Computed values

BaLiLuS2Te in Cmcm | PET-MAD-S 1.6+D3(BJ) (machine-learned potential) | volume per atom 26 A^3/atom
HfO9Sr3Ta2 in P-3m1 | PBEsol | volume per atom 13 A^3/atom
Cu5Ni in Cmmm, P = 2.5 GPa | HSE06 | volume per atom 11 A^3/atom
Ni2TiW5 in P-4m2 | r2SCAN | volume per atom 15 A^3/atom
Mg4Zn3O7 in R-3m, at 2 GPa | PBEsol | volume per atom 9 A^3/atom
Ag2AuS2 in I4/mmm | rev-vdW-DF2 | volume per atom 20 A^3/atom
Cd4Te3Se in P-43m, +0.8% biaxial strain in the (001) plane | PET-MAD-S 1.6 (machine-learned potential) | volume per atom 34 A^3/atom
Ba2IrO4 in I4/mmm, (100) biaxial strain, ε = -0.8% | r2SCAN | volume per atom 15 A^3/atom
MoTi2Zn2Zr in Cmmm | r2SCAN | volume per atom 17 A^3/atom
AlKO6Zr2 in Pmmm | SevenNet-l3i5+D3(BJ) (machine-learned potential) | volume per atom 15 A^3/atom
Ge3Mg6Si in Imma | PBEsol | volume per atom 20 A^3/atom
C2CdFeO6 in R-3, FM ordering | r2SCAN+rVV10 | volume per atom 10 A^3/atom
cubic perovskite F3NiRb | PBEsol | volume per atom 13 A^3/atom; vs expt.: F3NiRb (P63/mmc): volume = 14.10 Å³/atom (diffraction)
GaS in Pnnm | LDA | volume per atom 19 A^3/atom; vs expt.: GaS (P63/mmc): volume = 21.57 Å³/atom (diffraction)
AsGaInP in Cm | MACE-MPA-0 (machine-learned potential) | volume per atom 25 A^3/atom
rhombohedral double perovskite Ba2BiO6Ta | r2SCAN | volume per atom 16 A^3/atom
AgBC4N4 in P-43m | r2SCAN | volume per atom 19 A^3/atom
CGeSi6 in Amm2, -0.75% strain applied along the [001] axis | PET-MAD-S 1.6 (machine-learned potential) | volume per atom 18 A^3/atom
VCo3 in P63/mmc, +1.5% biaxial strain in the (0001) plane | r2SCAN | volume per atom 11 A^3/atom; vs expt.: unstrained VCo3 (P6/mmm): volume = 11.21 Å³/atom (diffraction)
Ba2O6PbTi in Fm-3m, (001) biaxial strain, ε = +1% | vdW-DF-C09 | volume per atom 14 A^3/atom
Au4Pb in I4/m | BEEF-vdW | volume per atom 21 A^3/atom
C5H10N2O6 in P21, P = 2 GPa | HSE06+D3(BJ) | volume per atom 8 A^3/atom; vs expt.: C5H10N2O6 (P21) at ambient pressure: volume = 9.01 Å³/atom (80 K, diffraction)
Co3Ni3Ru in R3m | PET-OMat-S (machine-learned potential) | volume per atom 11 A^3/atom
Au2LaPt in C2/c, P = 3 GPa | PBEsol | volume per atom 20 A^3/atom
Ge3Pb in P-4m2, (110) biaxial strain, ε = +0.5% | BLYP | volume per atom 31 A^3/atom
InAl5P2As4 in P3m1, -0.5% biaxial strain in the (0001) plane | HSE06 | volume per atom 23 A^3/atom
HfNbPt2Se8 in C2/m | r2SCAN+rVV10 | volume per atom 23 A^3/atom
Mg2SnGeO6 in C2/m | MACE-MPA-0 (machine-learned potential) | volume per atom 10 A^3/atom
CdInLi2 in Fm-3m | PBEsol | volume per atom 18 A^3/atom
ZrS in P4/nmm | LDA | volume per atom 17 A^3/atom; vs expt.: volume = 19.88 Å³/atom (diffraction)
CuPbSc in P-62m | PET-MAD-S 1.6 (machine-learned potential) | volume per atom 20 A^3/atom
Hf2VSi2 in P4/mbm | r2SCAN | volume per atom 16 A^3/atom